* trigonal Bi₂ScZr₄N₄ in #164: r²SCAN theoretical band gap 0.00 eV
* CuPt-ordered GaAs₀.₅P₀.₅: HSE theoretical band gap 1.86 eV [experimental value: GaAs0.5P0.5 (alloy, F-43m): band gap 2.0 eV (300 K)]
* tetragonal LuZnAsO in #129: HSE theoretical band gap 1.66 eV
* rhombohedral Bi₃AsTe₆ in #160: HSE06+D3 theoretical band gap 0.45 eV
* tetragonal CdIn₂SnN₄ in #82: HSE theoretical band gap 0.48 eV
* orthorhombic ordered Ba₀.₅Ca₀.₅O in #62: r2SCAN0 theoretical band gap 5.27 eV
* PbGa7O9F7 in P2: HSE theoretical band gap 3.17 eV
* CsTh2As3 in P-3m1: r2SCAN+rVV10 theoretical band gap 0.98 eV
* In32Sn7TeS32 in P1: HSEsol theoretical band gap 0.71 eV
* tetragonal SrSnAs₂ in #140: HSE theoretical band gap 0.39 eV
* MgWN2 in P-6m2: HSE theoretical band gap 1.08 eV
* hexagonal Ta₃CdP₂S₂ in #194: r²SCAN theoretical band gap 0.00 eV
* ZnH4As2O8 in Fdd2: r²SCAN theoretical band gap 4.27 eV
* orthorhombic Sc₃SeS₂ in #71: r²SCAN theoretical band gap 0.00 eV
* chalcopyrite In₀.₅Ga₀.₅P: G0W0 with spin-orbit coupling theoretical band gap 1.99 eV [experimental value: In0.5Ga0.5P (alloy, F-43m): band gap 1.92 eV (298 K, totally disordered alloy, near 1:1 Ga:In)]
* trigonal Cs₃Al₁₁O₁₈ in #164: HSE theoretical band gap 5.48 eV
* monoclinic CsRbMo₃Tc₃Sb₃Se₃ in #11: r2SCAN+rVV10 theoretical band gap 0.38 eV
* LaWN3 in R3c: r²SCAN theoretical band gap 1.47 eV [experimental value: band gap 1.2 eV (powder)]
* triclinic Li₂GdHfNb₂₀O₃₂ in #1: HSE theoretical band gap 0.90 eV
* alpha-PbO2-type GeO₂: GGA-PBEsol theoretical band gap 1.90 eV [experimental value: GeO2 (rutile, P42/mnm): band gap 4.6 eV]
* trigonal Ca₂BeZn₃P₄ in #164: evGW0 theoretical band gap 1.77 eV
* SrMgB2O5 in P21/c: HSE theoretical band gap 6.64 eV
* orthorhombic OsSeS in #31: HSE theoretical band gap 0.87 eV
* cubic Ag₅Al₃Se₆I₂ in #217: HSE theoretical band gap 2.01 eV
* cubic BaPtAs: r²SCAN theoretical band gap 0.00 eV
* rhombohedral BiSb₂As in #160: HSE theoretical band gap 0.00 eV
* K2TiS3 in Cmcm: r2SCAN+rVV10 theoretical band gap 1.36 eV
* hexagonal RbSc₉Zr₄O₂ in #187: r²SCAN theoretical band gap 0.00 eV
* trigonal RbAgRh₂S₄ in #164: HSE theoretical band gap 2.01 eV
* Li4Ag5CuCd4In10S24 in P-4: DD-r2SCANH with spin-orbit coupling theoretical band gap 2.33 eV
* orthorhombic Hf₄AsN₄Te in #51: r²SCAN theoretical band gap 0.00 eV
* Zr21Si6C6N22 in P-3m1: GGA-PBEsol theoretical band gap 0.00 eV